PET-OMat-S (machine-learned potential) predicts that WC-type WN has a cell volume per atom of 10.4 Å³/atom. Experimentally, WN (P-6m2) has a volume of 10.23 Å³/atom (diffraction).
WC gives PdNi3GeSi [Pmma, orthorhombic] (remark: doubtful: it includes the strain energy of another functional's geometry) a formation energy of -0.41 eV per atom.
PET-OMat-S (machine-learned potential) gives Cd2PI [R3m, rhombohedral] (uniaxially strained by +3% along [1-100]) a cell volume per atom of 34.2 Å³/atom.
PBE gives SnGeSi4N8 [Pm, monoclinic] a formation energy of -0.58 eV per atom.
PBE+D3(BJ) gives WMoS2Se2 [P3m1, trigonal] a computed E_g of 0.62 eV. When WMoS2Se2 (alloy, P63/mmc) is measured, the optical gap is 1.74 eV (nanostructure, UV-Vis absorbance).
revPBE predicts that alpha-CsCl [Pm-3m] (+0.5% biaxial strain in the (001) plane) has an energy difference ΔE with respect to the unstrained lattice of 0.224 meV/atom and an average in-plane stress (σ_xx + σ_yy)/2 (tensile > 0) of 0.188 GPa.
LDA gives Fe2CoNi [Pmmm, orthorhombic] (ε_biax = -1% in the (001) plane) a magnetic moment of 1.11 μB/atom.
PBEsol gives SnSi5 [P3m1, trigonal] a minimum optical phonon frequency ω_min at the Γ point (imaginary modes negative) of 65.41 cm⁻¹.
MACE-MPA-0 (machine-learned potential) predicts that rhombohedral Ba2BiTaO6 (uniaxially strained by +1% along [1-100]) (remark: doubtful: the cells may differ in a second way, such as a distortion that only some of them made, so their differences needn't come from the stated change) has an energy difference ΔE with respect to the unstrained lattice of 0.216 meV/atom and a uniaxial stress (+ tensile, − compressive) of 1.007 GPa.
PBE gives InAl2N3 [Cm, monoclinic] an In-site bond length averaged over the 4 nearest neighbours of 2.125 angstrom.
PET-MAD-S 1.6+D3(BJ) (machine-learned potential) predicts that InGa3S4 [P3m1, trigonal] (remark: without LO-TO splitting) has an ω_max(Γ) of 353 cm⁻¹.
PBE gives InGa2Al3N6 [Cm, monoclinic] (ε_biax = -1.2% in the (010) plane) an average electron effective mass of 0.22 m_e.
PBE+D3(BJ) predicts that ZrSn4S10 [P-3m1, trigonal] has a cell volume per atom of 22.4 Å³/atom.
PET-OMAD-S (machine-learned potential) gives Ga2AlP2As [P3m1] (-2.4% biaxial strain in the (0001) plane) a cell volume per atom of 20.3 Å³/atom.
HSE06@PBE predicts that NaLiTa2O6 [R3, rhombohedral] (ε_biax = -1% in the (10-10) plane) has a computed E_g of 5.18 eV.
PBE gives Ba3Mg2Bi3 [P-4m2] (at 1.5 GPa) an a of 4.888 angstrom, a lattice parameter c of 12.56 angstrom, a ρ of 6.016 g/cc, a ⟨d_NN⟩ of 3.443 angstrom, a shortest Ba–X distance (X in the first shell) of 3.316 angstrom and a maximum distance from Ba to its first-shell neighbors of 3.687 angstrom.
r2SCAN predicts that Cu3Ag3Sn2 [P4mm, tetragonal] (ε_biax = -1.5% in the (001) plane) has a cell volume per atom of 16.7 Å³/atom.
PBEsol predicts that orthorhombic BaTiO3 (ε_biax = -2.4% in the (001) plane) has a maximum distance from O to its first-shell neighbors of 1.942 angstrom and an ε_⊥ (normal to the (001) plane) of 1.425 %.
PBE predicts that rock-salt SrTe [Fm-3m] (+2.4% uniaxial strain along [001]) has a minimum optical phonon frequency ω_min at the Γ point (imaginary modes negative) of 90.16 cm⁻¹, an ε_∞ (isotropic average) of 5.891, an orientationally averaged refractive index in the long-wavelength limit of 2.427 and a birefringence (n_e − n_o) of -0.015. Experimentally, unstrained SrTe (Fm-3m) has a refractive index of 2.408 (at 589 nm).
r2SCAN predicts that Zr3Ge3N8 [R3, rhombohedral] (ε_biax = -2% in the (0001) plane) has an energy difference ΔE with respect to the unstrained lattice of 8.094 meV/atom and an average in-plane stress (σ_xx + σ_yy)/2 (tensile > 0) of -5.138 GPa.
PET-OMat-S (machine-learned potential) predicts that Ru2Co3Cu5 [P-6m2, hexagonal] has a formation energy of 0.10 eV per atom.
PBEsol gives scheelite-type ThGeO4 a minimum optical phonon frequency ω_min at the Γ point (imaginary modes negative) of 111.2 cm⁻¹, an ε_∞ (isotropic average) of 4.501, an orientationally averaged refractive index in the long-wavelength limit of 2.122 and a birefringence (n_e − n_o) of 0.004. When ThGeO4 (I41/amd) is measured, the refractive index is 1.954 (at 589 nm, along c, polarizing microscope).
PBEsol predicts that AlGaP2O8 [C2] has a cell volume per atom of 14.7 Å³/atom.
rigid-ion Morse (force field) gives SrBaZr2O6 [Amm2, orthorhombic] (remark: doubtful; without LO-TO splitting) an ω_max(Γ) of 871 cm⁻¹.
r2SCAN predicts that Sc2Ti2O7 [C2/m, monoclinic] (remark: doubtful) has a harmonic mean of the directional hole effective masses of 1.390 m_e.
PET-OMAD-S+D3(BJ) (machine-learned potential) gives Sc5Al2N7 [R-3m] (+1.5% uniaxial strain along [11-20]) a cell volume per atom of 10.2 Å³/atom.
vdW-DF-cx predicts that hexagonal TiB2 (remark: without LO-TO splitting) has an ω_max(Γ) of 888 cm⁻¹.
GFN1-xTB (tight binding) gives Al5PAs3Sb [R3m] a cell volume per atom of 22.2 Å³/atom.
revPBE predicts that D022 NbAl3 (uniaxially strained by +1.2% along [001]) has a near-Fermi-level density of states (DOS, window half-width ≈ 0.2 eV) of 0.135 states/eV per atom.
r2SCAN predicts that TiSi3O8 [P-3m1, trigonal] (P3m1 atomic arrangement with 20% mixed pairs) (remark: doubtful: it includes the strain energy of another functional's geometry) has a formation energy of -3.03 eV per atom.
PBE gives ferroelectric LiTaO3 [R3c] (+2.4% biaxial strain in the (0001) plane) an energy difference ΔE with respect to the unstrained lattice of 7.721 meV/atom and an average in-plane stress (σ_xx + σ_yy)/2 (tensile > 0) of 4.874 GPa.
PBE+SOC gives rock-salt MgTe a bulk modulus B of 46 GPa.